BaSrNb2O6 (space group Fm-3m, No. 225)
functional: AM05
density of states within about 0.2 eV of the Fermi level: 0.236 states/eV per atom

SrCa2Te3 (space group P-3m1, No. 164)
functional: GLLB-SC
theoretical band gap: 3.26 eV

Hf2NbC3 (space group P-3m1, No. 164), +1.6% [0001] uniaxial strain, lateral dimensions fixed
functional: AM05
density of states within about 0.2 eV of the Fermi level: 0.273 states/eV per atom

Sn2Ge3S2Se3 (space group R3m, No. 160), at p = 2 GPa
functional: B1WC
remark: doubtful
theoretical smallest direct gap: 0.564 eV

CaZnP (space group C2/m, No. 12), +2% uniaxial strain parallel to [010]
functional: DFT-LDA
volume: 19.9 Å³ per atom

Co2TaSi3 (space group P-4m2, No. 115)
functional: HSE
density of states within about 0.2 eV of the Fermi level: 0.270 states/eV per atom
shear modulus (Hill average): 89.52 GPa
Young's modulus (Hill average): 234.1 GPa
elastic constant C11: 302.8 GPa
elastic constant C12: 167.3 GPa
elastic constant C13: 136.1 GPa

AuAlS2 (space group Pccm, No. 49)
functional: mTASK
hole mass (harmonic mean over directions): 0.325 m_e

LaPt3 (space group Pm-3m, No. 221), in the LaSn3 lattice
functional: GGA-PBEsol
remark: doubtful
mean Fermi velocity: 3.190 10⁵ m/s

Ta2Ni2Sn (space group Cmmm)
functional: GGA-PBEsol
bulk modulus: 187 GPa

LaAgCdSb2 (space group P3m1, No. 156), at p = 4 GPa
functional: r²SCAN
remark: without LO-TO splitting
highest zone-center phonon: 158 cm⁻¹

InGa5TlSb7 (space group R3m, No. 160)
functional: GAM
theoretical band gap: 0.00 eV

Fr2ScInI6 (space group Fm-3m, No. 225), in the Fr2YInI6 lattice
functional: r²SCAN
remark: without LO-TO splitting
highest zone-center phonon: 182 cm⁻¹

La3YS6 (space group P3m1, No. 156), -1.5% (11-20) biaxial strain
functional: GAM
energy relative to the unstrained cell: 2.768 meV/atom
mean in-plane stress, positive in tension: -0.895 GPa

CuBC4N4 (space group P-43m, No. 215), -1.6% (001) biaxial strain
functional: PET-MAD-S 1.6 (machine-learned potential)
energy relative to the unstrained cell: 0.253 meV/atom
mean in-plane stress, positive in tension: -0.184 GPa

AuSnSb (space group P3m1, No. 156)
functional: PET-MAD-S 1.6 (machine-learned potential)
elastic constant C11: 43.18 GPa
elastic constant C12: 53.80 GPa
elastic constant C13: 34.51 GPa
elastic constant C33: 63.00 GPa
elastic constant C44: 0.37 GPa

Mg2Si2PAs3 (space group C2, No. 5)
functional: GGA-PBEsol
bulk modulus: 65 GPa

inverse spinel Mg2TiO4 (space group Imma, No. 74)
functional: GGA-PBEsol
formation energy: -2.93 eV per atom
lab value: Mg2TiO4 (Fd-3m): formation enthalpy = -3.2041 eV/atom (298 K)

A15 Ti3Pt, at p = 3 GPa
functional: mBEEF
volume: 15.3 Å³ per atom
lab value: Ti3Pt (Pm-3n) at ambient pressure: volume = 15.91 Å³/atom (diffraction)

Al3PAs2 (space group I-4m2, No. 119), at p = 3 GPa
functional: r²SCAN
remark: without LO-TO splitting
highest zone-center phonon: 450 cm⁻¹

K2HgTe (space group Fm-3m)
functional: GGA-PBEsol
theoretical smallest direct gap: 1.742 eV

Cu2SiS3 (space group Imm2), -1.5% biaxial strain in the (010) plane
functional: MS0
energy relative to the unstrained cell: 4.985 meV/atom
mean in-plane stress, positive in tension: -2.514 GPa

Sc2GeSe4 (space group R-3m, No. 166)
functional: HSE06+D3(BJ)
formation energy: -0.75 eV per atom

ZrNiSi (space group P4/nmm, No. 129)
functional: HSE
theoretical band gap: 0.00 eV

wolframite-type GaTaO4, -2.4% (001) biaxial strain
functional: GGA-PBEsol
theoretical smallest direct gap: 3.654 eV